r2SCAN gives PbCaZrRuO6 in No. 216 a magnetic moment per atom of 0.20 μB per atom. PBEsol predicts that Cr3Ru3P2 in Pm (on the lattice of Mo3Ru3P2) (remark: doubtful) has a magnetic moment per atom of 0.02 μB per atom. PBEsol predicts that the magnesium vanadium nitride Mg4VN4 in No. 215 ((110)-plane biaxial strain: -1.2%) has a magnetic moment per atom of 0.11 μB per atom. RPBE predicts that the Fe-Ga compound FeGa2 in No. 123 (with the lattice vectors of FeSi2) has a magnetic moment per atom of 0.17 μB per atom. r2SCAN predicts that the zinc vanadium oxide ZnV2O4 in No. 141 has a magnetic moment per atom of 0.00 μB per atom. HSEsol predicts that the manganese mercury telluride MnHg2Te3 in No. 8 has a magnetic moment per atom of 0.00 μB per atom. PBE gives CdMnO2 in R-3m (+2.4% biaxial strain in the (0001) plane, other dimensions held) a magnetic moment per atom of 1.24 μB per atom. HSE06 gives SrCoOTe in No. 63 a magnetic moment per atom of 0.18 μB per atom. LDA gives the Fe-Al compound FeAl in No. 221 ((001)-plane biaxial strain: +2.4%, cell clamped out of plane) a magnetic moment per atom of 0.36 μB per atom. LDA gives CoCuAl2 in P4mm a magnetic moment per atom of 0.12 μB per atom. LDA gives the manganese arsenide Mn2As in No. 129 (ε_[110] = +2.4%, uniaxial) a magnetic moment per atom of 1.68 μB per atom. WC gives Fe6PtGe in P4/mmm (-2.4% uniaxial strain along [001]) a magnetic moment per atom of 1.79 μB per atom. PBEsol gives Co in I4/mmm a magnetic moment per atom of 1.72 μB per atom. Measurements on Co (phase not stated) find a saturation moment per atom of 1.72 μB (at absolute zero). WC gives the potassium rubidium nickel oxide KRb3Ni2O4 in No. 38 ((001)-plane biaxial strain: +1.2%) a magnetic moment per atom of 0.40 μB per atom. r2SCAN gives the cadmium manganese vanadium oxide CdMn3V4O12 in No. 12 a magnetic moment per atom of 0.24 μB per atom. PBE+D3(BJ) gives the hafnium vanadium sulfide HfVS4 in No. 187 ((0001)-plane biaxial strain: +0.8%) a magnetic moment per atom of 0.13 μB per atom. r2SCAN predicts that Heusler Co2MnGa in No. 225 (ε_[110] = +4.5%, uniaxial) has a magnetic moment per atom of 1.11 μB per atom. Experimentally, unstrained Co2MnGa (L21, Fm-3m) has a saturation moment per atom of 1.01 μB (spontaneous magnetisation at 4.2 or 5 K). WC gives the manganese telluride MnTe in No. 166 a magnetic moment per atom of 0.00 μB per atom. PBEsol gives a sheet of VS2 (on the lattice of WS2) a magnetic moment per atom of 0.27 μB per atom. PBEsol gives the Co-Cu compound CoCu3 in No. 65 a magnetic moment per atom of 0.33 μB per atom. r2SCAN predicts that Ba2YFe3O8 in P4/mmm has a magnetic moment per atom of 0.00 μB per atom. r2SCAN gives the Mn-Ni-In-Ga compound Mn2Ni4InGa in No. 166 a magnetic moment per atom of 1.16 μB per atom. In the lab, Mn2Ni4InGa (alloy, Fm-3m) shows a saturation moment per atom of 1.034 μB (6 K, SQUID magnetometry). optB88-vdW predicts that CdMnSSe in No. 8 ((001)-plane biaxial strain: -1.5%) has a magnetic moment per atom of 1.25 μB per atom. LDA gives the iron cobalt magnesium carbide Fe3Co3Mg2C2 in No. 99 (ε_[110] = -0.5%, uniaxial) a magnetic moment per atom of 0.49 μB per atom.